Calculated properties

Hg6S3Se2Te in P3m1 | MACE-MPA-0 (machine-learned potential) | shear modulus (Hill average) 13.51 GPa | Young's modulus (Hill average) 36.53 GPa | elastic constant C11 63.49 GPa | elastic constant C12 31.04 GPa | elastic constant C13 27.20 GPa | elastic constant C33 73.23 GPa
cubic scandium mononitride | MACE-MPA-0 (machine-learned potential) | shear modulus (Hill average) 164.3 GPa | Young's modulus (Hill average) 383.8 GPa | elastic constant C11 387.8 GPa | elastic constant C12 94.82 GPa | elastic constant C44 177.5 GPa | Poisson's ratio (Hill average) 0.168
In2GaAlO6 in #8 | SevenNet-l3i5 (machine-learned potential) | shear modulus (Hill average) 30.07 GPa | Young's modulus (Hill average) 82.53 GPa | Poisson's ratio (Hill average) 0.372 | longitudinal speed of sound in a polycrystal 5.105 km/s | transverse speed of sound in a polycrystal 2.304 km/s | elastic Debye temperature 334.4 K
NbSi3C2Ge2 in #156 | MACE-MPA-0 (machine-learned potential) | shear modulus (Hill average) 39.96 GPa | Young's modulus (Hill average) 108.8 GPa | elastic constant C11 205.1 GPa | elastic constant C12 101.2 GPa | elastic constant C13 83.13 GPa | elastic constant C33 225.1 GPa
wurtzite AlN in P63mc | revPBE+D3(BJ) | shear modulus (Hill average) 126.1 GPa | Young's modulus (Hill average) 313.8 GPa | elastic constant C11 392.9 GPa | elastic constant C12 137.9 GPa | elastic constant C13 104.3 GPa; vs expt.: shear modulus 130 GPa, Young's modulus 310 GPa (hexagonal), C11 402.5 GPa (wurtzite), C12 140 GPa (hexagonal, single crystal, extracted by fitting measured SAW data, surface acoustic wave velocities), C13 98.9 GPa (single crystal, ultrasonic pulse-echo)
Ge7Si3 in #160 | PET-OMAD-S (machine-learned potential) | shear modulus (Hill average) 43.00 GPa | Young's modulus (Hill average) 107.3 GPa | Poisson's ratio (Hill average) 0.247 | Vickers hardness (empirical estimate) 6.493 GPa | longitudinal speed of sound in a polycrystal 5.331 km/s | transverse speed of sound in a polycrystal 3.089 km/s
rock salt cadmium(II) sulfide | r²SCAN | shear modulus (Hill average) 38.54 GPa | Young's modulus (Hill average) 100.1 GPa | elastic constant C11 137.8 GPa | elastic constant C12 55.54 GPa | elastic constant C44 36.92 GPa; vs expt.: CdS (P63mc): Young's modulus 41 GPa (polycrystal, 298 K); CdS (hexagonal, P63mc): shear modulus 15 GPa (polycrystal, 293 K)
trigonal Te in P3121 | PBEsol (remark: doubtful) | shear modulus (Hill average) 23.40 GPa | Young's modulus (Hill average) 57.88 GPa | elastic constant C11 53.85 GPa | elastic constant C12 13.11 GPa | elastic constant C13 33.99 GPa | elastic constant C33 88.16 GPa; vs expt.: shear modulus 16.7 GPa (A8), Young's modulus 42.66 GPa, C11 32.57 GPa (single crystal), C12 9.1 GPa (single crystal), C13 24.9 GPa (trigonal, single crystal, 298 K), C33 72.2 GPa (single crystal, 295 K, sound velocity)
Pb2MgSeTe2 in #156, at 3 GPa | PET-OMAD-S (machine-learned potential) | shear modulus (Hill average) 26.06 GPa | Young's modulus (Hill average) 68.14 GPa | elastic constant C11 88.00 GPa | elastic constant C12 35.36 GPa | elastic constant C13 50.45 GPa | elastic constant C33 83.72 GPa
Si3As4 in #215 | PET-OMat-S (machine-learned potential) | shear modulus (Hill average) 40.06 GPa | Young's modulus (Hill average) 96.77 GPa | elastic constant C11 90.22 GPa | elastic constant C12 37.72 GPa | elastic constant C44 53.18 GPa | Poisson's ratio (Hill average) 0.208
zinc-blende GaP in F-43m | vdW-DF-cx | shear modulus (Hill average) 52.17 GPa | Young's modulus (Hill average) 129.4 GPa | elastic constant C11 131.7 GPa | elastic constant C12 58.76 GPa | elastic constant C44 66.34 GPa; vs expt.: shear modulus 56.5 GPa, Young's modulus 142 GPa, C11 141.2 GPa (zincblende, single crystal, 300 K, n-type, 1-8e16 cm-3), C12 62.1 GPa (298 K), C44 70.33 GPa (single crystal, 300 K)
Cs2PtAuH6 in Fm-3m | SevenNet-l3i5 (machine-learned potential) | shear modulus (Hill average) 5.39 GPa | Young's modulus (Hill average) 14.49 GPa | elastic constant C11 37.84 GPa | elastic constant C12 4.32 GPa | elastic constant C44 1.90 GPa | Poisson's ratio (Hill average) 0.344
In2GaSb2As in Imm2 | PBEsol | shear modulus (Hill average) 24.48 GPa | Young's modulus (Hill average) 62.88 GPa | Poisson's ratio (Hill average) 0.284 | Vickers hardness (empirical estimate) 3.697 GPa | longitudinal speed of sound in a polycrystal 3.795 km/s | transverse speed of sound in a polycrystal 2.084 km/s
cubic CsPbBr3 in Pm-3m | PBEsol | shear modulus (Hill average) 8.73 GPa | Young's modulus (Hill average) 23.09 GPa | elastic constant C11 52.27 GPa | elastic constant C12 6.34 GPa | elastic constant C44 3.95 GPa; vs expt.: C44 2.45 GPa (at 420 K, by inelastic neutron scattering, on a single crystal); CsPbBr3 (Pnma): Young's modulus 15.8 GPa
Ag2CuSb in #25 | SevenNet-l3i5 (machine-learned potential) | shear modulus (Hill average) 7.18 GPa | Young's modulus (Hill average) 20.87 GPa
cadmium metaarsenate in #162 | MACE-MPA-0 (machine-learned potential) | shear modulus (Hill average) 59.96 GPa | Young's modulus (Hill average) 156.3 GPa | elastic constant C11 289.9 GPa | elastic constant C12 129.3 GPa | elastic constant C13 63.30 GPa | elastic constant C33 168.9 GPa
InGaN2 in P-4m2 | LDA | shear modulus (Hill average) 77.15 GPa | Young's modulus (Hill average) 201.1 GPa | elastic constant C11 300.0 GPa | elastic constant C12 66.82 GPa | elastic constant C13 141.2 GPa
tin monotelluride in #166, same cell size and shape as GeTe | rVV10 | shear modulus (Hill average) 30.88 GPa | Young's modulus (Hill average) 80.71 GPa | Poisson's ratio (Hill average) 0.307 | longitudinal speed of sound in a polycrystal 3.990 km/s | transverse speed of sound in a polycrystal 2.105 km/s | elastic Debye temperature 227.2 K; vs expt.: SnTe (NaCl type, Fm-3m): Debye temperature 170.5 K (4.5e+20 carriers per cm³, from elastic constants); unstrained SnTe (Fm-3m): shear modulus 20.8 GPa (isotropic average of measured elastic constants), Young's modulus 51.2 GPa (ultrasonic pulse echo), Poisson's ratio 0.267 (isotropic average of measured elastic constants), longitudinal speed of sound 3005 m/s, transverse speed of sound 1838 m/s
Sc2CN in R-3m | PET-OMat-S (machine-learned potential) | shear modulus (Hill average) 78.86 GPa | Young's modulus (Hill average) 206.1 GPa | elastic constant C11 265.9 GPa | elastic constant C12 152.4 GPa | elastic constant C13 105.0 GPa | elastic constant C33 344.1 GPa
Si5C3Ge2 in #160 | PET-OMAD-S (machine-learned potential) | shear modulus (Hill average) 56.28 GPa | Young's modulus (Hill average) 146.8 GPa | elastic constant C11 174.8 GPa | elastic constant C12 64.63 GPa | elastic constant C13 108.2 GPa | elastic constant C33 266.3 GPa
Lu4Bi3P in Pm-3m | PBEsol (remark: doubtful) | shear modulus (Hill average) 43.94 GPa | Young's modulus (Hill average) 108.6 GPa | elastic constant C11 170.8 GPa | elastic constant C12 17.25 GPa | elastic constant C44 29.69 GPa | Poisson's ratio (Hill average) 0.236
Ca2LaRuO6 in #148 | MACE-MPA-0 (machine-learned potential) (remark: not the ground state) | shear modulus (Hill average) 49.33 GPa | Young's modulus (Hill average) 129.8 GPa | elastic constant C11 210.3 GPa | elastic constant C12 97.48 GPa | elastic constant C13 73.24 GPa | elastic constant C33 164.3 GPa
Ge9Sn in #160 | PBE | shear modulus (Hill average) 37.91 GPa | Young's modulus (Hill average) 92.51 GPa | elastic constant C11 109.2 GPa | elastic constant C12 31.99 GPa | elastic constant C13 23.82 GPa | elastic constant C33 118.0 GPa
Cd2Zn2Se3Te in #25 | PBE | shear modulus (Hill average) 19.06 GPa | Young's modulus (Hill average) 50.33 GPa
GeSi9 in #160 | Tersoff (force field) | shear modulus (Hill average) 52.66 GPa | Young's modulus (Hill average) 133.4 GPa | elastic constant C11 176.5 GPa | elastic constant C12 60.71 GPa | elastic constant C13 49.27 GPa | elastic constant C33 187.1 GPa
In6TeSSe4 in Cm | SevenNet-l3i5+D3(BJ) (machine-learned potential) | shear modulus (Hill average) 12.75 GPa | Young's modulus (Hill average) 32.76 GPa
TiMoHf2 in #225 | PET-OMat-S (machine-learned potential) | shear modulus (Hill average) 21.64 GPa | Young's modulus (Hill average) 61.15 GPa | elastic constant C11 132.1 GPa | elastic constant C12 110.1 GPa | elastic constant C44 33.95 GPa | Poisson's ratio (Hill average) 0.413
Sb2FeAlO6 in #12 | SevenNet-0 (machine-learned potential) | shear modulus (Hill average) 60.20 GPa | Young's modulus (Hill average) 156.5 GPa | Poisson's ratio (Hill average) 0.300 | longitudinal speed of sound in a polycrystal 5.987 km/s | transverse speed of sound in a polycrystal 3.201 km/s | elastic Debye temperature 465.8 K
Ta2Ga in #194 | MACE-MPA-0 (machine-learned potential) | shear modulus (Hill average) 69.74 GPa | Young's modulus (Hill average) 187.7 GPa | elastic constant C11 332.0 GPa | elastic constant C12 204.6 GPa | elastic constant C13 96.19 GPa | elastic constant C33 373.6 GPa
TaFe2 in #227 | MACE-MPA-0 (machine-learned potential) | shear modulus (Hill average) 61.42 GPa | Young's modulus (Hill average) 167.0 GPa | elastic constant C11 261.8 GPa | elastic constant C12 165.4 GPa | elastic constant C44 72.27 GPa | Poisson's ratio (Hill average) 0.359; vs expt.: TaFe2 (P63/mmc): Young's modulus 282 GPa (nanoindentation)
PtZr in Pm-3m | PET-OMat-S (machine-learned potential) | shear modulus (Hill average) 11.00 GPa | Young's modulus (Hill average) 32.27 GPa | elastic constant C11 163.4 GPa | elastic constant C12 157.4 GPa | elastic constant C44 24.22 GPa | Poisson's ratio (Hill average) 0.466
Sn2Si3Ge5 in #119 | GFN1-xTB (tight binding) | shear modulus (Hill average) 29.68 GPa | Young's modulus (Hill average) 78.31 GPa | elastic constant C11 120.5 GPa | elastic constant C12 41.13 GPa | elastic constant C13 57.36 GPa | elastic constant C33 97.42 GPa